Simulation summary

- YRhP (P-62m): DFT (PBEsol) single-crystal elastic constant C33 241.1 GPa, single-crystal elastic constant C44 85.43 GPa, Poisson's ratio ν_H in the Hill approximation 0.335, longitudinal sound speed in the polycrystalline material 5.595 km/s, transverse sound velocity v_t of the polycrystalline aggregate 2.787 km/s, θ_D from elastic constants 365.0 K
- tetragonal double perovskite Sr₂CaWO₆: DFT (PBEsol) volume 13.7 Å3/atom [expt.: Sr2CaWO6 (P21/c): volume 13.84 Å³/atom (293 K, diffraction)]
- HfW2O8 (P-3m1): HSE06+D3 min. optical phonon freq. at Γ (imag. as negative) 47.76 cm-1
- CaZnSi₂ (R3̄m, rhombohedral): r2SCAN+D3(BJ)+SOC E_form -0.12 eV per atom
- Ba₄N₂FBr (R3̄m, rhombohedral): hybrid DFT (HSE06) bulk modulus B_0 45 GPa
- Cs₂PdF₃Cl (Amm2, orthorhombic): PBEsol+SOC (remark: doubtful: it includes the strain energy of another functional's geometry) E_form -2.00 eV per atom
- LaMnCoGe₂ (I4̄m2, tetragonal): hybrid DFT (HSE06) net magnetization 1.20 μB per atom
- Hf₅TiS₆ (P6̄2m, hexagonal), +2% biaxial strain in the (0001) plane: DFT (PBEsol) DOS near E_F (about ±0.4 eV) 0.169 states/eV per atom, elastic strain energy 10.41 meV/atom, average in-plane normal stress (+ tensile, − compressive) 5.059 GPa